Calculated properties

formula; symmetry; case; theory; remark; result; experiment
Al3PSb2; P3m1; +0.8% axial strain in the [0001] direction; LC-ωPBE; -; calculated min. direct gap 5.441 eV; -
Ti4ZrC4; I4/m; -; r²SCAN; -; mean atomic volume 11.9 Å^3/atom; -
Cs2TlIrCl6; Fm-3m; -; MACE-MPA-0 (machine-learned potential); -; bulk modulus B0 21 GPa; -
Cs3AuI2; I4/mmm; -; WC; -; directional harmonic mean hole mass ⟨1/mh*⟩⁻¹ 1.385 m_0; -
Hf3Ru2Co; P4/mmm; -; SOGGA; -; electronic DOS in a window of about ±0.2 eV centered on the Fermi energy 0.538 states/eV per atom; -
Ta6CN2; P-31m; -; r²SCAN; -; E_form -0.92 eV per atom; -
Sc2PbSnO6; R3; under biaxial strain of +1% in the (0001) plane; SevenNet-l3i5 (machine-learned potential); -; "elastic strain energy 2.239 meV atom⁻¹; mean biaxial stress (tension positive) 2.658 GPa"; -
AuAgBi4; P4/mmm; -; GGA-PBEsol; without LO-TO splitting; highest-frequency Γ mode without LO–TO splitting 106 cm^-1; -
KTlH2F4; I422; -; vdW-DF2; -; mean atomic volume 15.5 Å^3/atom; -
AgAt; F-43m; -; PET-MAD-S 1.6 (machine-learned potential); -; E_form -0.21 eV per atom; -
Mg4TiSiO8; F-43m; -; DD-RSH-CAM; -; calculated energy gap 8.57 eV; -
MgCO3; P321; -2% axial strain in the [0001] direction; r²SCAN; -; "lowest zone-centre optic mode frequency (negative when imaginary) 131.8 cm^-1; κl,avg (300 K) 11.07 W m-1 K-1; basal-plane (⊥ c) lattice thermal conductivity at room temperature 11.68 W m-1 K-1; c-axis κ_lat at room temperature 9.857 W m-1 K-1; average lattice thermal conductivity of the isotopically pure crystal at room temperature 11.21 W m-1 K-1"; unstrained MgCO3 (magnesite, R-3c): thermal conductivity = 5.83 W/(m K) (polycrystal, 298 K, average over crystal orientations), thermal conductivity = 5.83 W/(m K) (polycrystal, 298 K)
Mg2Zn3S3Se2; R3m; -; r²SCAN; -; calculated min. direct gap 2.355 eV; -
BeHg7SSe7; P3m1; -; PET-MAD-S 1.6+D3(BJ) (machine-learned potential); -; mean atomic volume 27.2 Å^3/atom; -
wurtzite AlP; P63mc; -; PBEsol on HSE06 bands + SOC; -; "300 K electron mobility averaged over x, y and z 320.2 cm²/(V s); μn (⊥ c, T = 300 K) 416.5 cm²/(V s); μe,∥c (300 K) 127.6 cm²/(V s); direction-averaged hole drift mobility at room temperature 106.7 cm²/(V s); μh (⊥ c, 300 K) 118.4 cm²/(V s); hole mobility along the c axis at room temperature 83.36 cm²/(V s)"; "AlP (F-43m): electron mobility = 80 cm²/(V s) (295 K, Hall mobility); AlP (phase not stated): electron mobility = 80 cm²/(V s) (300 K, Hall mobility, relatively pure samples); AlP (sphalerite): electron mobility = 80 cm²/(V s) (298 K)"
Cr2Mn3Al; P4/mmm; under biaxial strain of -1.5% in the (001) plane; r²SCAN; -; mean atomic volume 11.0 Å^3/atom; -
Sc3C2; R-3c; -; HSE; without LO-TO splitting; highest-frequency Γ mode without LO–TO splitting 544 cm^-1; -
Ru2AlSi; Fm-3m; -; r²SCAN+rVV10; -; "electronic DOS in a window of about ±0.2 eV centered on the Fermi energy 0.391 states/eV per atom; Fermi-surface average of vF 6.675 10⁵ m/s"; -
Ta3Cu2; I4/mmm; at 4 GPa; r²SCAN+SOC; -; mean atomic volume 15.2 Å^3/atom; -
NbPtGa; F-43m; -; GGA-PBEsol; -; calculated energy gap 0.48 eV; -
1T-SnSe2; P-3m1; +4.5% uniaxial strain along [11-20]; LDA; -; "elastic strain energy 12.79 meV atom⁻¹; uniaxial stress (tension positive) 3.414 GPa"; -
Sn3Si7; I-4m2; -; SevenNet-0 (machine-learned potential); -; mean atomic volume 24.0 Å^3/atom; -
B2NP; I-42d; P = 3 GPa; r²SCAN; without LO-TO splitting; highest-frequency Γ mode without LO–TO splitting 942 cm^-1; -
Sr2BaIn; P4mm; -; HSE; -; "electronic DOS in a window of about ±0.2 eV centered on the Fermi energy 0.533 states/eV per atom; Fermi-surface average of vF 4.027 10⁵ m/s"; -
AlIn3PAsSb2; Cm; -; r²SCAN; -; "directional harmonic mean hole mass ⟨1/mh*⟩⁻¹ 0.102 m_0; largest normal-mode wavenumber at the simulation cell's Brillouin-zone center 371.4 cm^-1; excess enthalpy over a mechanical mixture of I-42m In4PAsSb2 and I-42m Al4PAsSb2 1.773 meV atom⁻¹"; -
ordered MgSe0.4Te0.6; R3m; -; GGA-PBEsol; -; lowest zone-centre optic mode frequency (negative when imaginary) 25.47 cm^-1; -
In2PbBr2I2; C2/m; under biaxial strain of +1.6% in the (100) plane; CHGNet 0.3.0 (machine-learned potential); -; mean atomic volume 40.1 Å^3/atom; -
ordered Sn0.25Si0.75; P-3m1; uniaxial ε_[0001] = +4.5%, ε⊥ = 0; vdW-DF-C09; -; calculated energy gap 0.00 eV; -
Ta4VN5; P-6m2; -; GGA-PBEsol; -; lowest zone-centre optic mode frequency (negative when imaginary) 87.73 cm^-1; -
Y3LuCo4; Cm; P = 5 GPa; PET-MAD-S 1.6 (machine-learned potential); -; lowest zone-centre optic mode frequency (negative when imaginary) 85.94 cm^-1; -
GaAl2N3; Imm2; under biaxial strain of -1% in the (001) plane; GGA-PBEsol; without LO-TO splitting; highest-frequency Γ mode without LO–TO splitting 725 cm^-1; -
β-Ta2H; C222; -; PET-OMAD-S (machine-learned potential); -; mean atomic volume 12.7 Å^3/atom; -